Computed values

r2SCAN gives the (105) surface of La2InO2 (I4/mmm) a surface energy σ of 0.7 J/m^2. r2SCAN+U predicts that Ba3FeSbO7 (I4mm) has a shear modulus μ of 56 GPa and an elastic modulus of 143 GPa. r2SCAN+rVV10 predicts that the (100) Cu16Cd8Sn7RuTe16S16 surface (Fmm2) has a surface energy σ of 0.5 J/m^2. r2SCAN predicts that Bi6MoO12 (R-3) has a shear modulus μ of 28 GPa and an elastic modulus of 73 GPa. r2SCANh gives Cu12TaO4(PO4)3 (P3m1) a volume of 12 A^3/atom. r2SCAN predicts that Hf3N2 (C2/m) has a volume of 14 A^3/atom. r2SCAN predicts that Ga2Si3O9 (P63/mcm) has a magnetic moment of 0.0 Bohr magnetons per atom. r2SCANh predicts that Mg4TeSe3 (R-3m) has a calculated minimum direct band gap of 2.49 eV, a calculated band gap with SOC of 1.19 eV, a ρ of 4.40 g/cm3 and a ΔE vs. competing phases of 52 meV per atom. r2SCAN+rVV10 gives α-ruthenium tetraphosphide (P21/c) (remark: no self-trapped carrier was found) a hole self-trapping energy of 0.00 eV. r2SCAN+rVV10 gives Na6GaAs3 (P21/c) a volume of 23 A^3/atom. r2SCAN predicts that Fe7Co24As (Pm-3m) has a magnetic moment of 1.9 Bohr magnetons per atom. r2SCAN gives Rh2S3 (Pbcn) a B_0 of 161 GPa. HSE06 predicts that TlBC4N4 (I41/a) has a calculated band-gap energy of 5.9 eV. r2SCAN predicts that the (001) NaCuTe2 surface (P21/c) has an E_vac − E_VBM of 3.9 eV. r2SCAN+rVV10 gives Pt2Bi5 (C2/c) a magnetic moment of 0.0 Bohr magnetons per atom. r2SCAN gives nickel(II) oxide (P42/mmc) (spin-paired calculation) a volume of 10 A^3/atom. As measured, NiO (Fm-3m) has a volume of 9.11 Å³/atom (diffraction). PBEsol gives Cu2MgSiTe4 (I-42m) a ρ of 5.27 g/cm3 and a ΔE vs. competing phases of 30 meV per atom. r2SCAN gives Ta44WB90 (C2/m) a volume of 9 A^3/atom. r2SCAN gives lithium scandate (I41/amd) a magnetic moment of 0.0 Bohr magnetons per atom. r2SCAN gives SC16 gallium(III) arsenide a B_0 of 68 GPa. In experiments on GaAs (zincblende, F-43m), the bulk modulus is 75.3 GPa. G0W0 from r2SCAN (with r2SCAN's spin-orbit coupling added) gives Na2SnTeO6 (P21/c) a calculated G0W0+SOC direct band gap of 3.73 eV and a calculated G0W0+SOC direct–fundamental gap difference of 0.00 eV. r2SCAN gives Nb2Co12P7 (P-6) a maximum magnetic moment on an individual atom of 1.26 Bohr magnetons, a μ_0M of 0.49 T, an absolute spin polarisation at the Fermi level of 3 % and a lowest energy among non-FM spin configurations, referenced to FM of 26 meV per magnetic atom. r2SCAN+U gives the (100) Y3Fe2Ga3O12 surface (Ia-3d) a surface energy σ of 1.8 J/m^2. the study of a defect (r2SCAN+rVV10, along one configuration coordinate) predicts that Zn on In's site in BaIn2Te4 (Cccm) has a defect electron-phonon coupling strength (Huang-Rhys S) of 29.1 and an acceptor-related photoluminescence bandwidth (room temperature) of 0.337 eV.